First-principles data

compound  symmetry  system  functional  remark  ionization potential (IP) [eV]  lab value
cobalt antimony sulfide (CoSbS)  Pbca  (100) face, terminated by SbS over Co, from the bulk band edges  r2SCAN meta-GGA  -  5.0  -
(001)-oriented Y3SbO7 surface  Cmcm  terminated by Y2O3 over 2 O, from the bulk band edges  HSE06 hybrid DFT  -  5.5  -
calcium stannate (CaSnO3)  R-3  (01-12) face, terminated by O over O and Ca, from the bulk band edges  r2SCAN meta-GGA  -  6.2  CaSnO3 (Pnma): ionisation energy 8.207 eV (film, 17 nm, in situ UPS)
(100)-oriented SrEr2S4 surface  Pnma  terminated by Sr over S, from the bulk band edges  r2SCAN meta-GGA  4f levels left out  4.9  -
lithium hexafluorozirconate (Li2ZrF6)  P-31m  (10-11) face, terminated by F over F, from the bulk band edges  r2SCAN meta-GGA  -  10.6  -
(110)-oriented ordered Mg0.75Zn0.25O surface  P-43m  terminated by MgZnO2 over Mg2O2, from the bulk band edges  r2SCAN meta-GGA  -  6.3  -
(010)-oriented Ca6Te5Se surface  C2/m  terminated by Ca2Te2 over Ca2TeSe, from the bulk band edges  r2SCAN+rVV10  -  5.0  -
(100)-oriented CuNiV4O12 surface  C2  terminated by 4 O over 2 V and O, from the bulk band edges  HSE06 hybrid DFT  -  9.6  -